DFT results

formula & space group & case & functional & cell volume per atom [A^3/atom] & measured \\
\hline
orthorhombic NiPtFe2 & Cmmm & - & EAM (force field) & 11.8 & - \\
cubic Fe & Fm-3m & - & MACE-MPA-0 (machine-learned potential) & 10.3 & Fe (Im-3m): volume = 11.64 Å³/atom (10 K, diffraction) \\
tetragonal CrN & I4/mmm & -2.4% equibiaxial strain in (100) & MACE-MPA-0 (machine-learned potential) & 8.5 & unstrained CrN (Fm-3m): volume = 8.92 Å³/atom (diffraction) \\
orthorhombic Hf3ZrSi8 & Amm2 & - & r2SCAN & 16.3 & - \\
tetragonal La3Si2N3O4 & I-4m2 & - & r2SCAN & 11.9 & - \\
trigonal PbSiGe2 & P3m1 & - & MACE-MPA-0 (machine-learned potential) & 26.5 & - \\
trigonal Al6NiCoRu & P3m1 & - & SevenNet-0 (machine-learned potential) & 15.7 & - \\
orthorhombic NiCoNa3O4 & Cmcm & - & PBE+U & 13.3 & - \\
Ga4Te2SeS & P3m1 & - & PBE+D3(BJ) & 26.4 & - \\
NaCl-type MgTe & - & starting from the halite prototype & AM05 & 25.9 & MgTe (P63mc): volume = 33.00 Å³/atom (diffraction) \\
inverse spinel Ga2MgO4 & Imma & uniaxial [001] strain of +0.75% & GFN1-xTB (tight binding) & 10.6 & - \\
monoclinic NiRhPrGe9 & C2/c & - & PBE & 19.7 & - \\
tetragonal AlIn4As5 & I-4 & - & PW91 & 28.6 & - \\
rhombohedral YLu & R-3m & - & SevenNet-l3i5 (machine-learned potential) & 30.8 & - \\
trigonal AlCaLiF6 & P312 & - & PBE & 12.2 & AlCaLiF6 (P-31c): volume = 11.63 Å³/atom (diffraction) \\
hexagonal close-packed La & - & - & PBE & 37.7 & La (Fm-3m): volume = 37.03 Å³/atom (diffraction) \\